First-principles data

1. TiLaN₂(001) surface in P4/nmm, #129, slab: large: r2SCAN E_ad of H using r²SCAN -0.70 eV, r²SCAN adsorption energy of OH -2.258 eV, difference in adsorption energy (H minus OH) at the r2SCAN level 1.55 eV
2. HfZn₂O₄ in P4₁22, #91: derived from HSE06, and from the study of doping limits (r2SCAN, against HSE06's band edges) Fermi energy range ΔE_F between the two doping limits 2.03 eV
3. InGaS3 in Cmc21: HSE06+D3 calculated VBM–CBM gap 2.86 eV [observed: InGaS3 (P61): band gap = 2.73 eV (imaging spectroscopic ellipsometry)]
4. Ti₃LiTe₆ in P3̄1m, #162: r2SCAN+rVV10 (remark: the magnetic order is undecided) largest local moment 0.37 μB, saturation magnetization 0.05 T, magnitude of the spin polarization at the Fermi level 60 %, energy by which FM order is favored over the best competing order 0.0 meV per magnetic atom
5. Hf3SiC in Cmcm: r2SCAN product of bulk resistivity and electron mean free path 14.7 10⁻¹⁶ Ω m², ρ_0λ along the optimal transport axis 8.8 10⁻¹⁶ Ω m², ρ × λ (worst-case axis) 23.1 10⁻¹⁶ Ω m², signed spin polarisation of the current (majority +, minority −) 0.00 %
6. CaKCl₃(001) surface in Pnma, #62: r2SCAN+rVV10 γ_surf 0.41 J/m²
7. sulvanite-type TaCu₃Te₄: r2SCAN+rVV10 calculated direct band gap 1.76 eV
8. AlZr₄N₂ in P6₃/mmc, #194: r2SCAN density 6.08 g cm⁻³, decomposition energy ΔE_d (compound minus competing phases) 80 meV atom⁻¹, energy of cohesion 6.39 eV/atom, DOS(E_F) 0.56 per eV per atom
9. Al2SbAs in I-42d, V on Al's site: r2SCAN+rVV10, against HSE06's band edges acceptor transition level relative to the valence band maximum 1.36 eV, depth of the defect's deepest level from the nearer band edge 0.47 eV
10. Ga2Sn2S5 in Pna21, (100) surface: r2SCAN γ_surf 0.26 J/m²
11. CdPo in F4̄3m, #216: r2SCAN bulk modulus 35 GPa
12. Sc₂MgO₄ in Fd3̄m, #227: PBE0 mean atomic volume 11.9 Å^3/atom